## In3Ga3PSb5 [Cm]
PET-OMAD-S (machine-learned potential) results
volume: 29.8 Å³ per atom

## PbCdSeTe [P3m1]
DFT (LDA) results
electron effective mass: 0.16 electron masses

## ZrVMnOs [F-43m]
DFT-r2SCAN results
mean Fermi velocity: 3.988 10⁵ m/s

## ordered InSe0.5S0.5 [P-6m2]
DFT (LDA) results
computed band gap: 0.46 eV

## Mn3IrAl3Sn [P-6m2]
DFT (LDA) results
magnetic moment: 0.65 μB per atom

## GaNbC2 [P6_3mc], (11-20)-plane biaxial strain: +3%
DFT-PBEsol results
volume: 13.7 Å³ per atom

## RbYCr2O6 [P4/mmm]
MACE-MPA-0 (machine-learned potential) results
volume: 11.7 Å³ per atom

## Ta2O5 [C2/m], -1.5% biaxial strain in the (001) plane
HSE06@PBE results
computed smallest direct gap: 3.884 eV
experiment: unstrained Ta2O5 (Amm2): band gap 4.0 eV (powder, diffuse reflectance)

## ordered Sc0.5Al0.5N [P3m1], -3.6% [11-20] uniaxial strain
DFT-PBEsol results
remark: doubtful
hole mass (harmonic mean over directions): 3.036 m_e

## Co [Im-3m]
DFT (LDA) results
density of states within about 0.2 eV of the Fermi level: 1.470 states/eV per atom
mean Fermi velocity: 3.206 10⁵ m/s
spin polarisation near the Fermi level: -80.57 %
largest spin moment on one atom: 1.714 μB
experiment: Co (Im-3m): ordered moment 1.7 μB (film, for Co)

## ZnSiN2 (zinc silicon nitride) [R3m], (0001)-plane biaxial strain: -0.8%
PET-MAD-S 1.6+D3(BJ) (machine-learned potential) results
energy relative to the unstrained cell: 1.766 meV/atom
mean in-plane stress, positive in tension: -3.457 GPa

## Mg3ZnO4 [R-3m]
DFT-PBEsol results
bulk modulus: 165 GPa

## Ge6Sn2Se7Te [Pm], +3% biaxial strain in the (001) plane
DFT-r2SCAN results
volume: 24.8 Å³ per atom

## SnC [Fm-3m]
DFT-PBE results
bulk modulus: 118 GPa

## Ge2SbAlS5 [P3m1]
rev-vdW-DF2 results
volume: 20.5 Å³ per atom

## ScLuO3 [P3m1], +2.4% biaxial strain in the (0001) plane, other dimensions held
DFT (LDA) results
energy relative to the unstrained cell: 18.01 meV/atom
mean in-plane stress, positive in tension: 10.14 GPa